DFT results

KF in Fm-3m, -2% uniaxial strain along [001] by PET-OMAD-S+D3(BJ) (machine-learned potential) → energy relative to the unstrained structure 1.905 meV/atom, uniaxial stress (+ tensile, − compressive) -1.784 GPa
γ′-Co3Ti, under 16 GPa pressure by PBEsol (remark: doubtful) → density of states within about 0.2 eV of the Fermi energy 1.196 states/eV per atom, spin polarization ratio near the Fermi energy -14.22 %, largest local magnetic moment (spin contribution) 0.123 μ_B
Ga5SbSe4Te5 in Cm, monoclinic by MACE-MPA-0 (machine-learned potential) (remark: doubtful: it relaxed to a cell whose proportions differ from the given one's by over 8%) → wavenumber of the lowest-lying optical phonon at the Brillouin zone centre (negative if imaginary) 18.09 cm-1
Ge3Si in P-6m2, -3% uniaxial strain along [0001] by r2SCAN → cell parameter a 3.974 Å, lattice parameter c 12.59 Å, density ρ 4.744 g/cm³, mean nearest-neighbour distance 2.382 Å, shortest Si–neighbor distance in the first coordination shell 2.350 Å, distance from Si to its farthest first-shell neighbor 2.407 Å
O6Sc2TiY in R32, rhombohedral by SevenNet-l3i5+D3(BJ) (machine-learned potential) → volume 12.1 Å³ per atom
Mg3CdN2I2 in Cmm2, +1.6% uniaxial strain along [010] by PBE+D3 → volume 22.9 Å³ per atom
BiSbSe2Te in R3m, rhombohedral by PBE+D3(BJ) → volume 28.9 Å³ per atom
zinc metaphosphate in C2/c, monoclinic by PBE → volume 12.0 Å³ per atom; vs experiment: volume = 11.31 Å³/atom (diffraction)
O4TiW in Pmn2_1, orthorhombic by PBEsol → density of states within about 0.4 eV of the Fermi energy 0.429 states/eV per atom
BiMn7O12 in Cm by PBE+U → E_form -1.94 eV/atom
Ba2BiTaO6 in R-3, +1% biaxial strain in the (0001) plane by PBE (remark: doubtful) → mh* (harmonic average over directions) 0.429 m0
TiSiC2 in P3m1, +1.5% biaxial strain in the (0001) plane by LDA (remark: doubtful) → mh* (harmonic average over directions) 1.442 m0
NbSe5Ta in Cmcm, orthorhombic, under 1 GPa pressure by PBE → volume 39.1 Å³ per atom
In2GaN3 in P-3m1 by LDA → wavenumber of the lowest-lying optical phonon at the Brillouin zone centre (negative if imaginary) 109.6 cm-1
B2NP in P-4m2, tetragonal, under biaxial strain of -2.4% in the (001) plane by r2SCAN → wavenumber of the lowest-lying optical phonon at the Brillouin zone centre (negative if imaginary) 432.9 cm-1
Ge7Si3 in R3m, rhombohedral, ε_[0001] = +1.5%, uniaxial by PBE (remark: doubtful: the gap is so narrow that the bands may be inverted) → me* 0.13 m0
Ag2As2Ce in P-3m1, trigonal by PBE → cell parameter a 4.350 Å, lattice parameter c 6.830 Å, density ρ 7.502 g/cm³, mean nearest-neighbour distance 2.745 Å, shortest As–neighbor distance in the first coordination shell 2.693 Å, distance from As to its farthest first-shell neighbor 2.952 Å
C2HfMo in R-3m, rhombohedral by PBEsol → density ρ 11.22 g/cm³, mean nearest-neighbour distance 2.211 Å, cell parameter a 3.144 Å, lattice parameter c 15.48 Å, mean bond length between the Hf site and its 6 nearest neighbours 2.261 Å
As4OSe in Pc, monoclinic, under 4 GPa pressure by r2SCAN+D3(BJ) → volume 18.6 Å³ per atom
InGaNAs in R3m, +4.5% shear strain between [0001] and [1-100] by PBE (remark: doubtful: the k-mesh, or the interpolation on it, may be too coarse) → density of states within about 0.2 eV of the Fermi energy 0.108 states/eV per atom
CaCdCl4 in P2/m by HSE06@PBE → computed minimum direct energy gap 5.133 eV
Pb3Zn2S3Se2 in Cm by PET-OMat-S (machine-learned potential) (remark: without LO-TO splitting) → highest optical phonon frequency at Γ 312 cm-1
β-LiPb in Pm-3m, cubic by revPBE+D3(BJ) → volume 21.0 Å³ per atom; vs experiment: volume = 21.84 Å³/atom (diffraction)
HfO12Pb4Sn2Zr in Amm2, orthorhombic, under biaxial strain of +0.5% in the (100) plane by PET-OMAD-S (machine-learned potential) → energy relative to the unstrained structure 0.562 meV/atom, ⟨σ∥⟩ (tension positive) 1.278 GPa